DFT results

Task: estimate the MS-B86bl result for AlMnSi (space group P4/nmm, no. 129).
Answer: magnetic moment per atom 0.6 μB/atom

Task: estimate the HSE03 result for NiCoSi(110) surface (space group Pnma, no. 62) (t<sub>film</sub> = 4.4 Å).
Answer: magnetic moment per atom 0.6 μB/atom

Q: What does HSE06 hybrid DFT give for the (100) surface of Co1 Na3 O2 (space group P42/mnm, tetragonal) (9.3 Å film)?
A: The magnetic moment per atom is 0.3 μB/atom.

Task: estimate the HSE12s result for MnAsSe4 (space group P-1).
Answer: magnetic moment per atom 0.4 μB/atom

Q: What does DFT (PBEsol) give for Co<sub>2</sub>RuLa(11-20) surface (space group R3m, no. 160) (t<sub>film</sub> = 4.1 Å)?
A: The magnetic moment per atom is 0.8 μB/atom.

Q: What does DFT (PBEsol) give for SnIrNp(10-10) surface (space group P-62m, no. 189) (t<sub>film</sub> = 6.3 Å)?
A: The magnetic moment per atom is 1.2 μB/atom.

Task: estimate the PBEsol+SOC result for the (0001) surface of Ru2Co (space group P-3m1) (18.9 Å film).
Answer: magnetic moment per atom 0.3 μB/atom

Q: What does DFT-LDA give for the (100) surface of Ir2CoZn (space group I-4m2) (5.5 Å film)?
A: The magnetic moment per atom is 0.4 μB/atom.

Task: estimate the r2SCAN meta-GGA result for the (10-10) surface of MoBiF6 (space group R-3) (4.9 Å film).
Answer: magnetic moment per atom 0.4 μB/atom

Q: What does r2SCAN meta-GGA give for SnCrAgSe<sub>4</sub> (space group Imma, no. 74)?
A: The magnetic moment per atom is 0.4 μB/atom.

Q: What does HISS give for the (111) surface of Cs2UBr6 (space group Fm-3m) (6.4 Å film)?
A: The magnetic moment per atom is 0.2 μB/atom.

Q: What does MS0 give for CrIn<sub>2</sub>TeO<sub>8</sub>(010) surface (space group Cmmm, no. 65) (t<sub>film</sub> = 10.3 Å)?
A: The magnetic moment per atom is 0.2 μB/atom.

Task: estimate the DFT (PBEsol) result for Al<sub>4</sub>Pd<sub>3</sub>Mn(110) surface (space group P4/mmm, no. 123) (t<sub>film</sub> = 10.5 Å).
Answer: magnetic moment per atom 0.3 μB/atom

Task: estimate the N12 result for inverse Heusler Mn2CoGa (space group F-43m) (remark: doubtful).
Answer: magnetic moment per atom 0.5 μB/atom
Experimentally, it has a net moment of 0.512 μB/atom (at 2 K, by magnetometry, on a single crystal).

Task: estimate the PBEsol+SOC result for Fe<sub>2</sub>WMn<sub>3</sub>B<sub>4</sub> (space group Amm2, no. 38).
Answer: magnetic moment per atom 0.8 μB/atom

Q: What does HSE12s give for CoWGe(10-10) surface (space group P-62m, no. 189) (t<sub>film</sub> = 15.6 Å) (remark: doubtful: the cells may be in different spin or electronic states, so their differences needn't come from the stated change)?
A: The magnetic moment per atom is 0.7 μB/atom.